First-principles data

Crystal, Symmetry, Case, experiment, Theory, Calculated band gap [eV]
Au2In, "I4/mmm, no. 139", with the lattice vectors of Au2Al, -, HSE06 hybrid DFT, 0.00
Sc2Ni5RhB4, "Cmmm, no. 65", -, -, r2SCAN meta-GGA, 0.00
KLi2Sb, R-3m, -, -, r²SCAN0, 2.05
wurtzite AlAs, P63mc, +1.2% uniaxial strain along [0001], unstrained AlAs (F-43m): band gap = 2.16 eV, RS-DDH, 2.23
PbGe7, "P-4m2, no. 115", -, -, HSE12, 0.00
C3FN, "P21/m, no. 11", -, -, rVV10, 4.23
Rb3TaSeTe3, "R3m, no. 160", -, -, r2SCAN meta-GGA, 1.77
In3AlSbAs3, Pmm2, at 2 GPa, -, HLE17, 0.19
MgZn4S5, "I-4, no. 82", -, -, HSE06 hybrid DFT, 3.60
KLi2F3, "Immm, no. 71", "+1.6% equibiaxial strain in (010), other strain components zero", -, HISS, 10.44
Al2PAs, "Pmc21, no. 26", -, -, HSE06 hybrid DFT, 2.39
Al5P2As3, Imm2, on the lattice of Ga5P2As3, -, HSE06 hybrid DFT, 2.11
SiC, "Imm2, no. 44", -, "SiC (6H, P63mc): band gap = 3.0 eV (298 K)", SCAN0, 1.93
SrCuZn2In, Imm2, -, -, DFT-LDA, 0.00
LiCaBr3, "R3c, no. 161", -, -, r2SCAN meta-GGA, 5.55
Cs2LiYI6, "Fm-3m, no. 225", -, -, DFT (PBEsol), 2.90